Simulation summary

## Fe2Co3Ni3 in P4mm
DFT-PBEsol results
average volume per atom: 10.6 Å3/atom

## bcc elemental iron in Im-3m
DFT-PBE results
average volume per atom: 11.4 Å3/atom
experiment: volume = 11.78 Å³/atom (diffraction)

## YSc2AlN4 in R-3m
DFT-r2SCAN results
average volume per atom: 11.4 Å3/atom

## Nb6NiZn in Pm-3
DFT-PBEsol results
average volume per atom: 16.2 Å3/atom

## ScBiO2Te in I4mm
MACE-MPA-0 (machine-learned potential) results
average volume per atom: 18.6 Å3/atom

## Fe7Co6Ni in P2/m, +1% biaxial strain in the (001) plane
MEAM (force field) results
average volume per atom: 11.7 Å3/atom

## CuZn5O6 in P3m1
DFT-PBEsol results
average volume per atom: 11.7 Å3/atom

## Ni3Au in Imm2, +0.5% biaxial strain in the (010) plane
DFT-PBEsol results
average volume per atom: 12.3 Å3/atom

## MgInAlO4 in R3m, at 3 GPa
DFT-PBE results
average volume per atom: 11.3 Å3/atom

## B1 hafnium monocarbide, +1% biaxial strain in the (001) plane
SevenNet-0 (machine-learned potential) results
average volume per atom: 12.8 Å3/atom

## CoFe in Imma
MACE-MPA-0 (machine-learned potential) results
average volume per atom: 11.6 Å3/atom
experiment: CoFe (Pm-3m): volume = 11.66 Å³/atom (diffraction)

## NaSrIn3P4 in P-43m
r²SCAN+D3(BJ) results
average volume per atom: 27.2 Å3/atom

## gamma-titanium monoaluminide, +1.2% biaxial strain in the (100) plane
MEAM (force field) results
average volume per atom: 16.7 Å3/atom

## tetragonal tungstic oxide in P4/nmm
PW91 results
average volume per atom: 14.2 Å3/atom
experiment: volume = 13.83 Å³/atom (diffraction)

## ordered Ge0.5Si0.5O2 in Cmmm, +2% uniaxial strain along [100]
MACE-MPA-0+D3(BJ) (machine-learned potential) results
average volume per atom: 8.9 Å3/atom

## V2CSi in R-3m
DFT-PBEsol results
average volume per atom: 11.2 Å3/atom

## ZrTiS4 in P-3m1
DFT (LDA) results
average volume per atom: 19.2 Å3/atom

## rutile SnO2 in P42/mnm
PET-MAD-S 1.6 (machine-learned potential) results
average volume per atom: 12.1 Å3/atom
experiment: volume = 11.92 Å³/atom (diffraction)

## wurtzite ZnSe in P63mc
r²SCAN+D3(BJ) results
average volume per atom: 22.4 Å3/atom
experiment: volume = 22.39 Å³/atom (diffraction)

## LiPO2H2 in C2/m
MACE-MPA-0+D3(BJ) (machine-learned potential) results
remark: doubtful: it relaxed to a cell whose proportions differ from the given one's by over 8%
average volume per atom: 13.0 Å3/atom
experiment: volume = 12.86 Å³/atom (293 K, diffraction)

## indium(II) selenide (InSe) in I4/mcm, -2% uniaxial strain along [001]
DFT-PBEsol results
average volume per atom: 26.2 Å3/atom

## Mg2CdZnO4 in Pm
DFT-r2SCAN results
average volume per atom: 12.9 Å3/atom

## ordered MgSe0.8Te0.2 in I-4m2
DFT-r2SCAN results
average volume per atom: 27.6 Å3/atom

## MgMnSe2 in P-4m2
PET-OMat-S (machine-learned potential) results
average volume per atom: 26.3 Å3/atom

## Hg2B in P4_2/mnm
DFT-PBE results
average volume per atom: 19.4 Å3/atom

## ordered W0.5Mo0.5O3 in P4mm, -0.8% uniaxial strain along [100]
BLYP results
average volume per atom: 14.8 Å3/atom

## Li2PtOsO6 in R-3
MACE-MPA-0 (machine-learned potential) results
average volume per atom: 10.3 Å3/atom

## W2Ta2S5Se3 in P3m1
PBE+D3(BJ) results
average volume per atom: 19.0 Å3/atom

## GeSi13 in Cm
DFT-PBEsol results
average volume per atom: 20.2 Å3/atom

## Zr4MoC5 in R-3m, +0.8% uniaxial strain along [0001]
DFT-PBEsol results
average volume per atom: 12.2 Å3/atom

## Ag2CuSn in P3m1
DFT-PBEsol results
average volume per atom: 17.5 Å3/atom

## Ga3N2As in P3m1
PET-OMat-S (machine-learned potential) results
average volume per atom: 15.2 Å3/atom